According to PBE, RhCu₄Zn (Cmmm) has a calculated density of 9.24 g/cm³, an E_compound − E_competing phases of 26 meV per atom, a cohesive energy per atom of 3.59 eV atom⁻¹ and a total density of states (TDOS) at E_F of 0.40 per eV per atom. According to r2SCAN, sodium cuprate(III) (NaCuO₂) (C2/m) has a net magnetic moment μ of 0.00 μ_B/atom. According to r2SCAN+rVV10, CaThIr (110) (F4̄3m) has a WF of 3.07 eV. At the r2SCAN level, Rb₂PtAs₂ (Cmcm) shows a cell volume per atom of 30.9 Å3/atom. According to mBJ, wurtzite BAs (P63mc) has a theoretical TB-mBJ direct–fundamental bandgap difference ΔE_g of 1.04 eV. According to r2SCAN, CuIn (P6/mmm) has a net magnetic moment μ of 0.00 μ_B/atom. At the r2SCAN level, Pt₂Ga₃ (P3̄m1) shows a cell volume per atom of 16.4 Å3/atom. In experiments on it, the volume is 15.95 Å³/atom (diffraction). According to PBE with harmonic transition-state theory and trapping, H in Mo containing 10 ppm Ti at 250 °C has a log10 of the apparent diffusivity in m²/s of -8.219 and a common logarithm of the permeability in mol/(m s √Pa) of -14.41. According to VASP (PBEsol with hybrid band edges), GaAs, doped with 10^18.4 cm⁻³ Mg, grown at 1000 °C with anion share 0.7 (remark: in holes, at the solubility limit) has a log10 of the doping limit per cubic centimeter of 19.25. At the r2SCAN+rVV10 level, Ca₃Pb₂Bi₂O₁₂ (P3̄1c) shows an enthalpy of formation of -1.78 eV atom⁻¹. According to HSE06, Cu₂SiSe₃ (C2) has a theoretical E_g of 1.30 eV. According to PBE, ThIr (Pm3̄m) has an enthalpy of formation of -0.70 eV atom⁻¹.